DFT results

Co3NiSi4 [R3], at 1.5 GPa; GFN1-xTB (tight binding); average volume per atom: 11.6 Å³ per atom
D019 Fe3Sn [P63/mmc]; PBE; net spin moment: 1.73 Bohr magnetons per atom [experiment: saturation moment per atom = 1.7 μB (single crystal, 2 K, SQUID magnetometry)]
GeSi₉ [R3m, No. 160], +0.8% uniaxial strain along [0001]; Tersoff (force field); strain-induced change in total energy: 0.698 meV/atom; applied uniaxial stress (σ > 0 for tension): 1.351 GPa
HfTa2N3 [P-3m1]; MACE-MPA-0 (machine-learned potential); bulk modulus K: 304 GPa
Al₂Fe₂O₉V₂ [P2, No. 3]; PBE+U; highest spin moment of any atom: 4.300 Bohr magnetons
GeSiTi₂ [Pmmm, No. 47]; PBE; density of states within about 0.2 eV of the Fermi energy: 0.610 states/eV per atom
Pb2TiHfO6 [P4/mmm]; AM05 (remark: doubtful: it includes the strain energy of another functional's geometry); E_f: -2.45 eV per atom
perovskite MgGeO3 [Pnma]; PBEsol; lattice parameter a: 5.143 Å; cell length b: 7.251 Å; c: 4.963 Å; crystallographic density D_x: 5.202 g cm⁻³; mean nearest-neighbour distance: 1.926 Å; shortest Mg–neighbor distance in the first coordination shell: 2.036 Å [experiment: MgGeO3 (ilmenite, R-3): density = 4.97 g/cm³]
Mg2Mn2As [Fmm2]; PBE; average volume per atom: 18.0 Å³ per atom
CdCu₂GeO₄ [P3̄m1, No. 164]; PBE; calculated band gap E_g: 0.00 eV
cobalt aluminide [P2₁3, No. 198], +1% uniaxial strain along [001]; EAM (force field); average volume per atom: 13.9 Å³ per atom
SeTe₇W₄ [Pm, No. 6]; PBE+D3(BJ); average volume per atom: 24.2 Å³ per atom
BaBiMnP [I4/mmm, No. 139]; PBE (remark: not the ground state); density of states within about 0.2 eV of the Fermi energy: 0.667 states/eV per atom; spin polarisation in the vicinity of the Fermi level: -11.98 %; highest spin moment of any atom: 3.391 Bohr magnetons
Al₂As₃Ga₄P₃ [Cm, No. 8], +1% uniaxial strain along [010]; PBE; electron effective mass: 0.09 m₀
GeHfO₈SiSn [Imm2, No. 44]; SevenNet-0 (machine-learned potential) (remark: without LO-TO splitting); highest optical phonon frequency at Γ: 828 cm-1
Hf₄S₂Se₃Te₃ [P3m1, No. 156], +1% uniaxial strain along [1-100]; PBE+D3(BJ); average volume per atom: 25.4 Å³ per atom
CoNi₇Si₄ [P3̄m1, No. 164], at 20 GPa; r²SCAN+rVV10; average volume per atom: 9.8 Å³ per atom
Mn₂MoTi [Fm3̄m, No. 225]; PBE; average volume per atom: 13.2 Å³ per atom
MoRu [P4/mmm, No. 123]; LDA; density of states within about 0.2 eV of the Fermi energy: 1.096 states/eV per atom; average Fermi velocity: 5.843 10⁵ m/s
Ge₆Pb₂Si₃Sn [P31m, No. 157], -2.4% biaxial strain in the (0001) plane; LDA; average volume per atom: 23.4 Å³ per atom
NbO₆ScSr₂ [P4/mmm, No. 123]; SevenNet-0 (machine-learned potential) (remark: without LO-TO splitting); highest optical phonon frequency at Γ: 757 cm-1
Ge₂SiSn [P3m1, No. 156], +3% uniaxial strain along [1-100]; PBE; average volume per atom: 26.3 Å³ per atom
Al₄Cu₄PdSn [Cm, No. 8]; PBE (remark: doubtful: the k-mesh, or the interpolation on it, may be too coarse); density of states within about 0.2 eV of the Fermi energy: 0.232 states/eV per atom
CdMgO₄Zn₂ [R3m, No. 160]; SevenNet-0 (machine-learned potential) (remark: without LO-TO splitting); highest optical phonon frequency at Γ: 564 cm-1
wurtzite gallium antimonide [P6₃mc, No. 186]; PBEsol; E_f: -0.11 eV per atom [experiment: GaSb (F-43m): formation enthalpy = -41.9 kJ/mol]
InN₄Y₃ [R3̄m, No. 166]; PBE; average volume per atom: 14.3 Å³ per atom
FeCo2B [Pnma]; PBE; net spin moment: 1.15 Bohr magnetons per atom
CdI2-type nickel dioxide, +1.5% biaxial strain in the (0001) plane, other dimensions held; GW (G₀W₀@PBE); calculated band gap E_g: 1.43 eV
Ag₂GeMgS₄ [Fmm2, No. 42]; PBEsol; crystallographic density D_x: 4.200 g cm⁻³; mean nearest-neighbour distance: 2.331 Å
La₂LuO₆Y [P3m1, No. 156], +1% uniaxial strain along [0001], other dimensions held; PW91; calculated band gap E_g: 4.06 eV
GeSi [R3̄m, No. 166], on the lattice of SiSn; PBEsol+SOC; calculated band gap E_g: 0.00 eV [experiment: Si0.5Ge0.5 (alloy, amorphous): optical gap = 1.45 eV (film, hydrogenated a-Si,Ge:H, about 50 at.% Ge, glow discharge, Tauc plot)]
4H-silicon carbide, at 15 GPa; PBE; calculated band gap E_g: 2.23 eV [experiment: SiC (4H, P63mc) at ambient pressure: band gap = 3.23 eV (approximate)]